First-principles data

Calculations on B2 YZn with r2SCAN yield a density of states within about 0.2 eV of the Fermi level of 0.932 states/eV per atom and a mean Fermi velocity of 3.625 10⁵ m/s.

With TM, we obtain for HfN4Nb2Ta in Pmm2, No. 25 a volume of 11.0 Å³ per atom.

With r2SCAN, we obtain for Au2Pt in C2/m, No. 12 (ε = +2.4% along [100], all other strain components zero) a mean distance to the nearest neighbour of 2.857 Å, a shortest distance from Au to its first shell of neighbours of 2.865 Å and a longest distance from Au to its first shell of neighbours of 2.950 Å.

Calculations on La2P2PdPt in P-6m2, No. 187 with SOGGA yield a density of states within about 0.2 eV of the Fermi level of 0.378 states/eV per atom.

Calculations on Al4As3GaN2 in R3m, No. 160 (-0.75% equibiaxial strain in (0001)) with PET-MAD-S 1.6 (machine-learned potential) yield a lowest optical phonon at the zone centre (negative if imaginary) of 54.59 cm⁻¹.

With BEEF-vdW, we obtain for C3Hf2NNb2 in Pmmm, No. 47 a volume of 11.8 Å³ per atom.

With HSE06, we obtain for Cu3Rh in Cmmm, No. 65 a calculated band gap of 0.00 eV.

With PBEsol, we obtain for AsBa4BiO in I4mm, No. 107 an elastic Debye temperature of 181.1 K.

With PBEsol, we obtain for Ba2Pb3SnS6 in C2 (remark: doubtful) a mean electronic relative permittivity of 11.00 and a long-wavelength refractive index (mean over directions) of 3.317.

With HSE06, we obtain for Bi3Ga3InP in P3m1, No. 156 a volume of 30.4 Å³ per atom.

Calculations on SSe2TeZn4 in Amm2, No. 38 with r2SCAN yield an electron effective mass of 0.15 electron masses.

Calculations on OZn (-0.8% equibiaxial strain in (10-10)) with LDA yield a calculated band gap of 0.81 eV. In experiments on unstrained OZn (P63mc), the band gap is 3.2 eV (bulk).

Calculations on HP-Bi2O3 (-0.8% equibiaxial strain in (0001)) with r2SCAN yield a volume of 15.8 Å³ per atom. Measurements on unstrained Bi2O3 (P-421c) find a volume of 16.91 Å³/atom (diffraction).

With PET-MAD-S 1.6 (machine-learned potential), we obtain for Ba2O6SnZr in I4/m, No. 87 a mean lattice thermal conductivity at 300 K of 9.336 W/(m K), a lattice thermal conductivity across the c axis at 300 K of 9.579 W/(m K), a lattice thermal conductivity along the c axis at 300 K of 8.848 W/(m K) and a mean lattice thermal conductivity at 300 K with a single isotope of each element of 9.459 W/(m K).

Calculations on Sc4ZrO4 in I4/m with r2SCAN yield a density of 4.957 g/cm³, a mean distance to the nearest neighbour of 2.209 Å, a lattice constant a of 7.156 Å, a lattice constant c of 4.383 Å and a mean distance from the O site to its 6 nearest neighbours of 2.237 Å.

Calculations on ordered Sn0.5Ge0.5 in P3m1, No. 156 (pressurized to 4.5 GPa) with HSE12s yield a lowest optical phonon at the zone centre (negative if imaginary) of 34.26 cm⁻¹.

Calculations on monoclinic Ba2BiO6Sb with SevenNet-l3i5 (machine-learned potential) yield a highest zone-centre vibration of the computed cell of 663.5 cm⁻¹ and an energy of mixing from BaBiO3 and BaSbO3 in the P-1 structure of -117.4 meV/atom.

With HSE06, we obtain for Cs2ScInBr6 in R-3 a calculated smallest direct gap of 3.323 eV.

With PET-OMat-S (machine-learned potential), we obtain for AsKLiNa in R3m, No. 160 a lowest optical phonon at the zone centre (negative if imaginary) of 81.62 cm⁻¹.

Calculations on Rh2Fe3 in I4/mmm with PET-OMat-S (machine-learned potential) yield a volume of 13.2 Å³ per atom.

With r2SCAN, we obtain for PtTe5 in P2/m, No. 10 a formation energy of -0.17 eV per atom.

Calculations on GeSi3TaW in Amm2, No. 38 with PET-MAD-S 1.6 (machine-learned potential) (remark: without LO-TO splitting) yield a highest zone-center phonon of 368 cm⁻¹.

Calculations on BCo2NiY in P4/mmm, No. 123 (lattice fixed to that of YRh2NiB) with PBEsol (remark: without LO-TO splitting) yield a highest zone-center phonon of 590 cm⁻¹.

Calculations on BiIn2SbSe4 in P2/m, No. 10 with HSEsol yield a calculated band gap of 0.00 eV.